{"formula": "tetragonal TiWRu2", "sg": "P4/mmm, tetragonal", "xc": "PBE", "volume [Å³ per atom]": 14.8}
{"formula": "rhombohedral Zn3AlGaO6", "sg": "R3m, rhombohedral", "xc": "SevenNet-l3i5+D3(BJ) (machine-learned potential)", "volume [Å³ per atom]": 11.0}
{"formula": "orthorhombic LaCoAl2", "sg": "Cmmm, orthorhombic", "case": "biaxially strained by +2% in the (001) plane", "xc": "PET-OMat-S (machine-learned potential)", "volume [Å³ per atom]": 20.5}
{"formula": "orthorhombic Ta3NbC4", "sg": "Pmmm, orthorhombic", "case": "+1.5% axial strain in the [001] direction", "xc": "PET-MAD-S 1.6 (machine-learned potential)", "volume [Å³ per atom]": 11.2}
{"formula": "trigonal GeSiC2", "sg": "P3m1, trigonal", "xc": "PBEsol", "volume [Å³ per atom]": 11.1}
{"formula": "trigonal Mg2CdZnO4", "sg": "P3m1, trigonal", "case": "biaxially strained by +1.2% in the (11-20) plane", "xc": "LDA", "volume [Å³ per atom]": 12.7}
{"formula": "gray selenium (Se)", "case": "biaxially strained by +0.8% in the (0001) plane", "measured": "unstrained Se (P3221): volume 27.10 Å³/atom (diffraction)", "xc": "PBE+D3(BJ)", "volume [Å³ per atom]": 24.7}
{"formula": "h-magnesium monoxide", "sg": "P63/mmc, hexagonal", "measured": "MgO (Fm-3m): volume 9.31 Å³/atom (296 K, diffraction)", "xc": "LDA", "volume [Å³ per atom]": 10.9}
{"formula": "orthorhombic AgCuHgI4", "sg": "P222, orthorhombic", "case": "biaxially strained by +2.4% in the (100) plane", "xc": "PBE", "volume [Å³ per atom]": 38.3}
{"formula": "cubic zirconium(IV) selenide (ZrSe2)", "sg": "Fm-3m, cubic", "xc": "r2SCAN+rVV10", "volume [Å³ per atom]": 23.6}
{"formula": "TiVC2", "sg": "R-3m", "xc": "GFN1-xTB (tight binding)", "volume [Å³ per atom]": 9.1}
{"formula": "rhombohedral SnTiN2", "sg": "R-3m, rhombohedral", "case": "external pressure of 5 GPa", "xc": "PET-OMAD-S (machine-learned potential)", "volume [Å³ per atom]": 11.7}